{"formula": "TaAlPb₂O₆", "sg": "Fm3̄m", "xc": "DFT-r2SCAN", "mean atomic volume [Å³/atom]": 12.1}
{"formula": "ordered In₀.₇₅Al₀.₂₅As", "sg": "P3m1", "case": "under biaxial strain of +1.5% in the (0001) plane", "xc": "DFT-PBEsol", "mean atomic volume [Å³/atom]": 27.4}
{"formula": "Cd₄SSeTe₂", "sg": "P4̄2m", "xc": "DFT-r2SCAN", "mean atomic volume [Å³/atom]": 31.0}
{"formula": "Au₂VNb", "sg": "P4/mmm", "case": "under biaxial strain of -1.5% in the (110) plane", "xc": "DFT-HSE06", "mean atomic volume [Å³/atom]": 16.1}
{"formula": "Cs2SrPb2Se4", "sg": "C2/m", "case": "-1.5% biaxial strain in the (001) plane", "xc": "optPBE-vdW", "mean atomic volume [Å³/atom]": 37.0}
{"formula": "ordered AlP₀.₅As₀.₅", "sg": "P2₁/m", "xc": "DFT (LDA)", "mean atomic volume [Å³/atom]": 21.9}
{"formula": "AlWO₄", "sg": "Cmmm", "case": "under biaxial strain of +1.2% in the (010) plane", "xc": "mBEEF", "mean atomic volume [Å³/atom]": 10.1, "expt.": "unstrained AlWO4 (C2/m): volume 9.78 Å³/atom (diffraction)"}
{"formula": "FeB-type TiSi", "sg": "Pnma", "case": "-1% biaxial strain in the (001) plane", "xc": "LAK", "mean atomic volume [Å³/atom]": 14.7}
{"formula": "GaAuYMg", "sg": "F4̄3m", "case": "+2% strain applied along the [110] axis", "xc": "DFT-PBEsol", "mean atomic volume [Å³/atom]": 20.0}
{"formula": "BiYNa₂Te₃Se", "sg": "Pm", "case": "under biaxial strain of +1% in the (010) plane", "xc": "PET-MAD-S 1.6 (machine-learned potential)", "mean atomic volume [Å³/atom]": 31.4}
{"formula": "AuPt", "sg": "R3̄m", "xc": "DFT-r2SCAN", "mean atomic volume [Å³/atom]": 16.3}
{"formula": "Zr3Ag2AuAl3", "sg": "P-62m", "xc": "PET-MAD-S 1.6 (machine-learned potential)", "mean atomic volume [Å³/atom]": 18.6}
{"formula": "Cd₃BeS₂Se₂", "sg": "R3m", "case": "under biaxial strain of -0.5% in the (101̄0) plane", "xc": "BEEF-vdW", "mean atomic volume [Å³/atom]": 25.1}
{"formula": "Mg₂CdSTe₂", "sg": "C222", "xc": "SOGGA", "mean atomic volume [Å³/atom]": 26.1}
{"formula": "ZnCdRb₂F₆", "sg": "Fm3̄m", "xc": "PET-MAD-S 1.6 (machine-learned potential)", "mean atomic volume [Å³/atom]": 15.4}
{"formula": "AgYSe₂", "sg": "C2", "xc": "DFT-r2SCAN", "mean atomic volume [Å³/atom]": 25.0}
{"formula": "In₂ZnLaAl", "sg": "I4̄m2", "xc": "DFT-r2SCAN", "mean atomic volume [Å³/atom]": 23.7}
{"formula": "InRuMg₂", "sg": "P6₃/mmc", "xc": "vdW-DF2", "mean atomic volume [Å³/atom]": 20.8}
{"formula": "CdPb₂S₃", "sg": "Immm", "xc": "DFT-PBEsol", "mean atomic volume [Å³/atom]": 23.7}
{"formula": "IrAuCu2", "sg": "R3m", "xc": "HISS", "mean atomic volume [Å³/atom]": 13.9}
{"formula": "WMoNb₄C₂N₄", "sg": "Cm", "xc": "DFT-r2SCAN", "mean atomic volume [Å³/atom]": 10.8}
{"formula": "RbBaSbCl6", "sg": "P312", "xc": "r2SCAN0", "mean atomic volume [Å³/atom]": 37.2}
{"formula": "SnLi", "sg": "P2/m", "xc": "PBEsol+D3(BJ)", "mean atomic volume [Å³/atom]": 18.8, "expt.": "volume 20.53 Å³/atom (diffraction)"}
{"formula": "ordered Sc₀.₅In₀.₅N", "sg": "P3m1", "case": "-4.5% strain applied along the [11̄00] axis", "xc": "DFT-r2SCAN", "mean atomic volume [Å³/atom]": 14.8}
{"formula": "Sc3HfZr2Ni6", "sg": "C2/m", "xc": "PET-MAD-S 1.6 (machine-learned potential)", "mean atomic volume [Å³/atom]": 15.9}
{"formula": "RuMo", "sg": "P6̄m2", "xc": "optPBE-vdW", "mean atomic volume [Å³/atom]": 14.9}
{"formula": "AlGaZnRu", "sg": "F4̄3m", "xc": "MACE-MPA-0 (machine-learned potential)", "mean atomic volume [Å³/atom]": 14.0}
{"formula": "L12 SnPt₃", "sg": "Pm3̄m", "case": "under biaxial strain of +2% in the (001) plane", "xc": "r2SCAN+SOC", "mean atomic volume [Å³/atom]": 16.5, "expt.": "unstrained SnPt3 (Pm-3m): volume 16.00 Å³/atom (diffraction)"}
{"formula": "chalcopyrite-type CuPN₂", "xc": "AM05", "mean atomic volume [Å³/atom]": 9.6}
{"formula": "AuCs₄HCl₂", "sg": "P2/m", "case": "+1% strain applied along the [010] axis", "xc": "DFT-r2SCAN", "mean atomic volume [Å³/atom]": 42.6}
{"formula": "Sb₂S₂Se", "sg": "R3̄m", "case": "at 2 gigapascals", "xc": "r2SCAN+D3(BJ)", "mean atomic volume [Å³/atom]": 24.0}
{"formula": "RbNaS", "sg": "P4/nmm", "case": "+0.5% uniaxial strain along [001]", "xc": "PBEsol+D3(BJ)", "mean atomic volume [Å³/atom]": 25.5, "expt.": "unstrained RbNaS (P4/nmm): volume 27.78 Å³/atom (diffraction)"}